crystal; symmetry; case; experiment; theory; remark; result
ordered Cd0.5Zn0.5PtF6; P-1, #2; under biaxial strain of -1.5% in the (001) plane; -; PBE+rVV10L; -; calculated lowest direct bandgap 1.982 eV
LuNi2B2Si; I4/mmm, #139; -; -; DFT-PBEsol; -; "mean density of states in a window of roughly ±0.2 eV centred on E_F 0.350 states/eV per atom; intraband plasma frequency ω_p (isotropic average) 4.781 eV; ω_p (basal plane) 4.754 eV; Drude plasma energy ħω_p along the c axis 4.835 eV; ρ × λ (directional average) 12.56 10⁻¹⁶ Ω m²; resistivity–mean free path product in the basal plane 12.81 10⁻¹⁶ Ω m²"
Ge2SbGaTe5; P3m1; P3m1 order with 10% unlike pairs; -; LDA (VWN); -; mean density of states in a window of roughly ±0.4 eV centred on E_F 0.354 states/eV per atom
ordered InTa0.5Nb0.5P2I2; -; two-dimensional (2D) nanosheet; -; HSE06@PBE; doubtful; E_vac − E_CBM 5.07 eV
Co4InGe; P-6m2, #187; -; -; PET-OMat-S (machine-learned potential); -; volume per atom 12.9 Å3/atom
Rb2WI6; Fm-3m; -; -; DFT-PBE; -; "volumetric mass density 4.837 g/cm3; average distance from each atom to its closest neighbor 3.053 Å; lattice parameter a 11.53 Å; average distance from the I site to the atoms in its nearest-neighbour shell 2.760 Å"
ordered GaAs0.8Sb0.2; R3m, #160; under biaxial strain of -2% in the (10-10) plane; -; vdW-DF-C09; -; "strain-induced change in total energy 7.814 meV atom⁻¹; avg. in-plane stress (+ = tension) -2.645 GPa"
Mn2Ni4ZnGe; C2/m, #12; ε_[001] = -1.2%, uniaxial; -; DFT-PBEsol; -; volume per atom 11.5 Å3/atom
ordered Sn0.5Si0.5O2; P2, #3; under uniaxial strain of +2% in the [010] direction, other dimensions fixed; -; DFT-PBEsol; -; "harmonic mean of the directional hole effective masses 4.729 m0; strain-induced change in total energy 0.325 meV atom⁻¹; applied uniaxial stress (σ > 0 for tension) 0.826 GPa"
Sr2PbNbO6; P4/mmm, #123; -; -; MACE-MPA-0 (machine-learned potential); -; volume per atom 15.5 Å3/atom
EuZnSi; Immm; +1.6% biaxial strain in the (100) plane, other dimensions held; -; DFT-PBEsol; -; magnetic moment 2.33 μ_B/atom
NiWO4; P2/c; spins ferromagnetic; NiWO4 (P2/c): volume = 10.65 Å³/atom (diffraction); vdW-DF; -; volume per atom 11.3 Å3/atom
MnFe3Pt2Pd2; Pmmm, #47; -; -; DFT-PBE; doubtful: it includes the strain energy of another functional's geometry; formation energy per atom -0.08 eV/atom
CoPd2Si6; I4/mmm, #139; -; -; DFT-PBE; -; "volumetric mass density 5.415 g/cm3; average distance from each atom to its closest neighbor 2.414 Å; lattice parameter a 3.828 Å; cell parameter along the c axis 18.43 Å; ⟨d⟩ from the Pd site to its 8 NNs 2.521 Å"
cubic PbZrO3; Pm-3m; -; -; SevenNet-l3i5 (machine-learned potential); -; formation energy per atom -2.38 eV/atom
MnFe7N2; P4/mmm, #123; -; -; hybrid DFT (HSE06); -; magnetic moment 2.37 μ_B/atom
TiMnPb2Si2; C2/m, #12; -; -; SCAN; doubtful: it includes the strain energy of another functional's geometry; formation energy per atom 0.18 eV/atom
ordered Cd0.5Zn0.5S; P3m1, #156; under uniaxial strain of +2% in the [0001] direction, other dimensions fixed; -; DFT-PBEsol; -; "average distance from each atom to its closest neighbor 2.400 Å; d_min(Zn–first shell) 2.336 Å; largest Zn–ligand distance in the first coordination shell 2.390 Å"
indium oxide; Pbcn, #60; [010], [100] shear strain component = +2.25%; unstrained In2O3 (Ia-3): electron mass = 0.3 m_e (crystalline); BLYP; -; m_e* 0.12 m0
lead sulfide; Cmcm, #63; -; PbS (rocksalt, Fm-3m): smallest direct gap = 0.41 eV (300 K); HSE06@PBE; -; calculated lowest direct bandgap 1.540 eV
NiCuAl2; P4/mmm, #123; under biaxial strain of +2% in the (001) plane; -; TPSS; -; mean density of states in a window of roughly ±0.2 eV centred on E_F 0.259 states/eV per atom
MnSbO3; P4mm, #99; -; -; rev-vdW-DF2; -; "volumetric mass density 6.057 g/cm3; average distance from each atom to its closest neighbor 1.986 Å; lattice parameter a 3.648 Å; cell parameter along the c axis 4.628 Å; ⟨d⟩ from the Mn site to its 5 NNs 1.921 Å"
CdAlInTe4; I-4, #82; -; -; GLLB-SC; -; harmonic mean of the directional hole effective masses 0.282 m0
In3GaNAs3; Pmm2, #25; -; -; MACE-MPA-0 (machine-learned potential); without LO-TO splitting; highest optical phonon frequency at Γ 380 cm^-1